Computed values

## 2H-SnS2 (P-3m1)
HSE06@PBE results
calculated band gap: 2.02 eV
experimental value: band gap = 2.1 eV (berndtite)

## (010) AlBN2 surface (Cm, monoclinic), 4.0 Å film
HSE06@PBE results
calculated band gap: 2.47 eV

## (11-20) SbPbAsO6 surface (P312, trigonal), 7.8 Å film
HSE06@PBE results
calculated band gap: 4.18 eV

## (110) chalcopyrite CuTlSe2 surface, 8.3 Å film
DFT-PBEsol results
calculated band gap: 0.19 eV

## ZrTa2Si9C12 (P31m)
WC results
calculated band gap: 0.00 eV

## InGaSeTe (R3m)
HSE06@PBE results
calculated band gap: 1.06 eV

## ScInGa2Al4O12 (P1, triclinic)
DFT-HSE06 results
calculated band gap: 5.15 eV

## anatase-type ZrO2 (I41/amd), (110) surface, 7.1 Å film
HSE06@PBE results
calculated band gap: 5.25 eV
experimental value: bulk ZrO2 (phase not stated): band gap = 5.8 eV (indirect)

## Hf6W6Bi3Sb (R3, rhombohedral)
AM05 results
calculated band gap: 0.00 eV

## Al5P2As3 (R3m)
DFT-HSE06 results
calculated band gap: 2.04 eV

## (001) rock-salt stannous selenide surface (Fm-3m, cubic), 6.0 Å film
DFT-PBE results
calculated band gap: 0.96 eV
experimental value: bulk SnSe (orthorhombic Pnma layered): band gap = 0.86 eV (300 K, earlier reports)

## (001) huebnerite manganese tungsten oxide surface, 10.0 Å film
DFT-PBE results
calculated band gap: 1.08 eV

## ordered In0.25Ga0.25Al0.5P0.75As0.25 (Cm, monoclinic)
DFT-PBEsol results
calculated band gap: 1.07 eV

## (110) HfTi2N3 surface (I4/mmm, tetragonal), 8.7 Å film
vdW-DF-cx results
calculated band gap: 0.00 eV

## (10-10) ordered Si0.5Ge0.5 surface (R-3m, rhombohedral), 3.4 Å film, hydrogen-capped
DFT-PBE results
calculated band gap: 2.25 eV
experimental value: Si0.5Ge0.5 (alloy, amorphous): optical gap = 1.45 eV (film, hydrogenated a-Si,Ge:H, about 50 at.% Ge, glow discharge, Tauc plot)

## Zr4CrN5 (Immm, orthorhombic)
DFT-HSE06 results
calculated band gap: 0.00 eV

## ordered LiTa0.5Nb0.5O3 (R3, rhombohedral)
HSEsol results
calculated band gap: 4.90 eV

## (010) CoNiSi2 surface (Pmn21, orthorhombic), 10.3 Å film
DFT-r2SCAN results
calculated band gap: 0.00 eV

## SnSSe (P3m1, trigonal)
PBE+D3(BJ) results
calculated band gap: 0.61 eV
experimental value: SnSSe (alloy, P-3m1): band gap = 1.59 eV (nanostructure, diffuse reflectance)

## (110) vacancy-ordered double perovskite cesium chlorostannate surface (Fm-3m, cubic), 11.0 Å film
DFT-r2SCAN results
calculated band gap: 3.22 eV
experimental value: bulk Cs2SnCl6 (Fm-3m): optical gap = 4.53 eV (powder, diffuse reflectance)

## cadmium monoxide (CdO) (Fm-3m, cubic), (001) slab, 7.2 Å film
PBE+D3(BJ) results
calculated band gap: 0.00 eV
experimental value: bulk CdO (rock-salt, Fm-3m): band gap = 0.8 eV (298 K, indirect)

## Ga2NP (P3m1), (11-20) surface, 3.5 Å film
DFT-PBEsol results
calculated band gap: 2.25 eV

## (0001) rhombohedral elemental bismuth surface, 11.6 Å film
DFT-r2SCAN results
calculated band gap: 0.00 eV
experimental value: bulk Bi (R-3m): smallest direct gap = 0.01 eV (0 K, L-point gap of a semimetal, indirect band overlap)

## rock-salt potassium fluoride
HSE06@PBE results
calculated band gap: 8.42 eV
experimental value: band gap = 10.8 eV

## ordered Sn0.75Ge0.25Se2 (P2/m, monoclinic), two-dimensional crystal, 2 layers
HSE06@PBE results
calculated band gap: 0.97 eV

## β-Ge3N4 (P63/m), (0001) surface, 7.7 Å film
RPBE+D3 results
calculated band gap: 0.90 eV

## AlGa2Nb3N8 (Pm)
PBE0 results
calculated band gap: 3.40 eV

## diantimony triselenide (Sb2Se3) (Pnma, orthorhombic)
DFT (LDA) results
remark: doubtful: the k-points may have missed a band edge, or a crossing of bands
calculated band gap: 0.75 eV
experimental value: band gap = 1.2 eV (orthorhombic)

## CdHgTe2 (Pmc21), (110) surface, 4.0 Å film
DFT-HSE06 results
calculated band gap: 1.98 eV

## In2GaAlP4 (P3m1), (11-20) surface, 10.1 Å film
DFT-PBE results
calculated band gap: 1.54 eV
experimental value: bulk Al0.25Ga0.25In0.5P (alloy, F-43m): band gap = 2.25 eV (disordered alloy, at direct-indirect crossover composition)

## (11-20) ordered LiCl0.6Br0.4 surface (R-3m, rhombohedral), 3.6 Å film
DFT-PBE results
calculated band gap: 4.88 eV

## Cd3ZnSe2Te2 (Cm), (010) surface, 8.9 Å film
HSE06@PBE results
calculated band gap: 2.09 eV